Simulation summary

When a Bi-for-Ti substitution (Bi(Ti)) in TiGeO4 [Pnc2, No. 30] (substituted fraction x = 1/4) is calculated with LDA, the calculated widest gap near the Fermi level is 0.952 eV and the calculated gap between filled and empty levels is 0.000 eV.
When Zr3C2 [R3m, No. 160] is calculated with LDA (remark: doubtful: the average over energy may be far from the value at the Fermi level itself, and can even change the other way), the density of states within about 0.4 eV of the Fermi level is 0.457 states/eV per atom.
When Ga2TeSe [P-6m2] is calculated with r2SCAN+D3(BJ), the lattice constant a is 3.921 Å and the lattice constant c is 16.54 Å.
When the (110) surface of L10 NiFe [P4/mmm] (7.0 Å film) is calculated with EAM (force field), the surface energy is 1.70 J/m2.
We ran GGA-PBEsol on Li4TaNb3O12 [R3, No. 146] and found that its formation energy is -2.71 eV/atom.
When Sc2AlN3 [I4/mmm, No. 139] is calculated with revTPSS, the volume is 10.6 Å³/atom.
When ordered W0.5Mo0.5Te2 [Pmn21, No. 31] is calculated with PBE+D3(BJ), the density of states within about 0.4 eV of the Fermi level is 0.330 states/eV per atom.
When a Co-for-Cr substitution (Co(Cr)) in CuCrO2 [C2/m, No. 12] (substituted fraction x = 1/8) is calculated with r²SCAN, the calculated widest gap near the Fermi level is 1.457 eV and the calculated gap between filled and empty levels is 1.457 eV. Experimentally, undoped CuCrO2 (R-3m) has a band gap of 3.2 eV.
We ran GGA-PBEsol on a (11-20)-oriented surface of Ca4Sb2Se [P-6m2, No. 187] (5.0-Å-thick slab) and found that its mean distance to the nearest neighbour is 2.879 Å, its distance between the film's outermost nuclei is 3.522 Å and its shortest distance between two atoms is 2.728 Å.
We ran GGA-PBEsol on a (11-20)-oriented surface of In4NP3 [R3m, No. 160] (8.1-Å-thick slab) and found that its calculated band gap is 0.84 eV.
We ran LDA on CaTiN2 [I-42d, No. 122] and found that its volume is 13.5 Å³/atom. Experiment gives CaTiN2 (Pmmn) a volume of 13.41 Å³/atom (293 K, diffraction).
We ran GGA-PBE on L10 MnGa [P4/mmm] and found that its magnetic moment is 1.24 μB/atom.
When a (010)-oriented surface of TiPdSi2 [P21/m, No. 11] (5.3-Å-thick slab) is calculated with GGA-PBEsol, the surface energy is 1.60 J/m2.
When Ga2NAs [R3m, No. 160] is calculated with PBE+D3, the volume is 17.2 Å³/atom.
We ran GFN1-xTB (tight binding) on a neutral Ge monovacancy (V(Ge)) (site 1 of 3) in SnSi3CGe3 [R3m, No. 160] (32-atom host supercell) and found that its density of states within about 0.4 eV of the Fermi level is 0.317 states/eV per atom.
We ran SCAN on BaSrHfZrO6 [F-43m, No. 216] (remark: doubtful: it includes the strain energy of another functional's geometry) and found that its energy of mixing from BaSrHf2O6 and BaSrZr2O6 in the Fm-3m structure is -0.365 meV/atom.
When LaTaO4 [Cmc21, No. 36] is calculated with GGA-PBE, the volume is 14.0 Å³/atom. As measured, it has a volume of 13.61 Å³/atom (diffraction).
We ran GGA-PBE on a (0001)-oriented surface of hexagonal TaSi2 (8.7-Å-thick slab) and found that its work function is 4.36 eV. Experimentally, TaSi2 (P6222) has a work function of 4.71 eV (298 K).
We ran GGA-PBEsol on Zn3S2Se [Imm2] and found that its volume is 20.2 Å³/atom.
We ran MACE-MPA-0 (machine-learned potential) on a (100)-oriented surface of MgSiO3 [C2/m, No. 12] (18.9-Å-thick slab) and found that its surface energy is 0.20 J/m2.
When a sheet of MoSTe [Cm] (2 layers) is calculated with MACE-MPA-0+D3(BJ) (machine-learned potential), the cleavage energy is 0.53 J/m2.
When a (100)-oriented surface of Sr3Hg2 [P4/mbm, No. 127] (13.7-Å-thick slab) is calculated with r2SCAN+SOC (remark: doubtful: it includes the strain energy of another functional's geometry), the surface energy is 0.55 J/m2.
We ran PBE+D3(BJ) on a neutral S-on-Sb antisite defect (S(Sb)) (3-fold site) in Sb2S3 [C2/m, No. 12] (30-atom supercell, Sb-rich conditions) and found that its formation energy is 2.05 eV.
When a (111)-oriented surface of L12 Fe3Pd (6.5-Å-thick slab) is calculated with GGA-PBE, the mean distance to the nearest neighbour is 2.603 Å, the distance between the film's outermost nuclei is 4.395 Å and the shortest distance between two atoms is 2.587 Å.
When the (001) surface of NaMnF4 [P21/c] (8.4 Å film) is calculated with GGA-PBE, the largest spin moment on one atom is 3.653 μB.
When Nb4P4Se3S [C2, No. 5] is calculated with GGA-PBEsol, the energy of mixing from NbPSe and NbPS in the Immm structure is 7.568 meV/atom.
When In2AlBSb4 [Pmm2] is calculated with SCAN, the volume is 28.7 Å³/atom.
We ran BLYP+D3(BJ) on a (010)-oriented surface of SiO2 [Cc, No. 9] (13.2-Å-thick slab) (remark: doubtful: it includes the strain energy of another functional's geometry) and found that its surface energy is 1.87 J/m2. In experiments on SiO2 (amorphous, fused silica), the mean surface energy is 0.3 J/m² (approximate, solid-vapour).
When Al3NPAs [P3m1, No. 156] is calculated with PET-OMat-S (machine-learned potential), the volume is 17.9 Å³/atom.
When a (100)-oriented surface of YSc2InN4 [I4/mmm, No. 139] (11.6-Å-thick slab) is calculated with HSEsol, the calculated smallest direct gap is 2.027 eV.
We ran LDA on a (010)-oriented surface of InI [Cmcm, No. 63] (18.6-Å-thick slab) and found that its calculated band gap is 0.98 eV.
We ran GGA-PBE on ScGaO3 [R32] and found that its electron effective mass is 0.45 m_e.